DFT results

Task: estimate the DFT-PBEsol result for wurtzite ZnS (P63mc) (+1.6% uniaxial strain along [0001]).
Answer: bulk modulus 76 GPa
As measured, unstrained ZnS (P63mc) has a bulk modulus of 80 GPa (energy-dispersive x-ray diffraction in a diamond anvil cell).

Q: What does EAM (force field) give for TiAgAl2 (P4/mmm) (remark: doubtful: it relaxed to a cell whose proportions differ from the given one's by over 8%)?
A: The bulk modulus is 83 GPa.

Task: estimate the DFT-PBEsol result for B4P3N (Cm).
Answer: bulk modulus 191 GPa

Task: estimate the DFT-PBEsol result for ordered AlP0.5Sb0.5 (P-4m2) (+2% strain applied along the [100] axis).
Answer: bulk modulus 65 GPa

Task: estimate the DFT-PBE result for rock-salt BaTe (Fm-3m).
Answer: bulk modulus 29 GPa
Experiment gives BaTe (Fm-3m) a bulk modulus of 35.8 GPa.

Task: estimate the PET-MAD-S 1.6 (machine-learned potential) result for La3CdHg2 (P-3m1).
Answer: bulk modulus 50 GPa

Task: estimate the PET-OMAD-S (machine-learned potential) result for chalcopyrite Al0.5Ga0.5N.
Answer: bulk modulus 188 GPa

Task: estimate the DFT-r2SCAN result for YAg2B2C (I4/mmm).
Answer: bulk modulus 138 GPa

Q: What does PET-OMAD-S (machine-learned potential) give for ScTi2B6 (R-3m)?
A: The bulk modulus is 203 GPa.

Q: What does DFT-PBEsol give for ZnSiN2 (R3m) (-4.5% biaxial strain in the (0001) plane)?
A: The bulk modulus is 238 GPa.

Q: What does DFT-r2SCAN give for ordered MoSb0.5P0.5 (P-6m2)?
A: The bulk modulus is 185 GPa.

Task: estimate the DFT-PBEsol result for zincblende mercuric selenide (F-43m).
Answer: bulk modulus 52 GPa
In the lab, it shows a bulk modulus of 51.6 GPa (zinc blende, high-pressure elastic constant measurement).

Q: What does DFT-PBEsol give for PbSnSeTe (R3m)?
A: The bulk modulus is 50 GPa.

Q: What does DFT-PBEsol give for Ni2AgSn (Fm-3m)?
A: The bulk modulus is 159 GPa.

Task: estimate the PET-OMat-S (machine-learned potential) result for AuPd2In (P3m1).
Answer: bulk modulus 113 GPa

Task: estimate the SevenNet-l3i5 (machine-learned potential) result for NbTiMo (I4mm) (remark: doubtful: the cell is unstable against strain in DFT).
Answer: bulk modulus 167 GPa